Task: estimate the HISS result for a Cu_Cd center in CdInGaO4 in Cm, No. 8 (sublattice concentration 1/4).
Answer: calculated widest gap near the Fermi level 3.184 eV, calculated gap between filled and empty levels 3.184 eV, net spin moment of the cell 1 μB and largest spin moment on one atom 0.795 μB

Task: estimate the GW (G0W0 from r2SCAN) result for an Ag_Zn center in CaZnO2 in P3_121, No. 152 (sublattice concentration 1/9).
Answer: calculated widest gap near the Fermi level 1.799 eV and calculated gap between filled and empty levels 1.571 eV

Q: What does optB86b-vdW give for Ga substituting for Hg (site 1 of 2) in Hg3ZrSe2Cl6 in P21/c (1 in 6)?
A: The calculated widest gap near the Fermi level is 1.365 eV and the calculated gap between filled and empty levels is 0.000 eV.

Task: estimate the MS0 result for an As_Ga⁰ center (site 4 of 6) in Ga3P2As in P3m1, No. 156 (48-site supercell).
Answer: calculated widest gap near the Fermi level 0.278 eV and calculated gap between filled and empty levels 0.278 eV

Task: estimate the HSE06 result for a neutral Al-on-Mn antisite in Mn2Cr3AlS8 in R-3m (28-atom cell).
Answer: calculated widest gap near the Fermi level 1.632 eV, calculated gap between filled and empty levels 0.000 eV, net spin moment of the cell 4 μB and largest spin moment on one atom 4.418 μB

Q: What does DD-RSH-CAM give for a v_O⁰ center (site 4 of 4) in TiGe3O8 in P2/m, No. 10 (48-site supercell)?
A: The calculated widest gap near the Fermi level is 3.419 eV and the calculated gap between filled and empty levels is 3.419 eV.

Experimentally, undoped MgSiAs2 (I-42d) has a band gap of 1.83 eV.
Q: What does HSE06 give for Au substituting for Si in chalcopyrite MgSiAs2 in I-42d (6.25% Au)?
A: The calculated widest gap near the Fermi level is 0.785 eV, the calculated gap between filled and empty levels is 0.000 eV and the largest spin moment on one atom is 0.092 μB.

Task: estimate the HSE06 result for Li2BeSiSe4 in I-4, No. 82.
Answer: calculated widest gap near the Fermi level 3.581 eV and calculated gap between filled and empty levels 3.581 eV